DFT results

According to SevenNet-l3i5 (machine-learned potential), ThPtSn (F-43m) (remark: without LO-TO splitting) has a highest phonon wavenumber at q = 0 (without LO–TO splitting) of 138 1/cm.
At the MACE-MPA-0 (machine-learned potential) level, Ta2HfNiO8 (P2) (remark: without LO-TO splitting) shows a highest phonon wavenumber at q = 0 (without LO–TO splitting) of 817 1/cm.
At the DFT-PBEsol level, Al2VTi (P4/mmm) shows an average DOS within approximately ±0.2 eV of the Fermi level of 0.764 states/eV per atom and an avg. Fermi velocity v_F of 3.730 10⁵ m/s.
At the DFT-PBE level, AgPb3 (I4/mmm) (+0.75% biaxial strain in the (100) plane) shows an average DOS within approximately ±0.2 eV of the Fermi level of 0.430 states/eV per atom, an avg. Fermi velocity v_F of 9.612 10⁵ m/s, an elastic strain energy of 0.333 meV per atom and an average in-plane normal stress (+ tensile, − compressive) of 0.159 GPa.
According to DFT-PBE, Ca2TiGeN4 (I-4) (-3% biaxial strain in the (001) plane) has a V/N of 14.5 Å³ per atom.
At the DFT-PBEsol level, BAlN2 (P3m1) (remark: doubtful) shows an effective mass of electrons of 0.65 m_0.
According to PBE+U, NaLi3Mn4O8 (C2/m) has a maximum local spin moment of 3.860 μB.
According to WC, CsCl-type AuLu (+2% (001) biaxial strain) (remark: doubtful) has an elastic strain energy of 1.429 meV per atom.
At the WC level, Mg4Pd (Ccce) shows an average DOS within approximately ±0.2 eV of the Fermi level of 0.406 states/eV per atom.
Experiment gives HfS2 (P-3m1) a band gap of 1.96 eV (n-type). According to GW (G0W0 from PBE), 1T-HfS2 (P-3m1) (-1.2% biaxial strain in the (0001) plane) has a calculated E_gap of 1.76 eV.
At the DFT-PBE level, CoRh (Pm-3m) shows an avg. Fermi velocity v_F of 3.142 10⁵ m/s, a spin polarization near E_F of -76.00 %, a maximum local spin moment of 2.098 μB and a total-energy difference E − E_P-6m2 of 115.1 meV per atom.
At the HSE06@PBE level, rhombohedral KNbO3 (R3m) (-2.4% uniaxial strain along [11-20], other dimensions held) shows a calculated direct band gap of 4.857 eV.
At the GLLB-SC level, Bi4SnTe7 (P-3m1) (+2.4% (0001) biaxial strain) shows a calculated direct band gap of 0.554 eV.
At the DFT-PBEsol level, Mo2W2Nb (Fmmm) (+1% (100) biaxial strain) shows a V/N of 16.1 Å³ per atom.
When unstrained MgTe (P63mc) is measured, the volume is 32.42 Å³/atom (diffraction). At the MACE-MPA-0+D3(BJ) (machine-learned potential) level, wurtzite MgTe (P63mc) (+0.75% biaxial strain in the (0001) plane) shows a V/N of 33.3 Å³ per atom.
According to DFT-r2SCAN, an isolated sheet of WPI (under an in-plane biaxial strain of +1.5%) has an elastic strain energy of 3.732 meV per atom and a mean in-plane 2D stress (positive = tensile) of 1.327 N/m.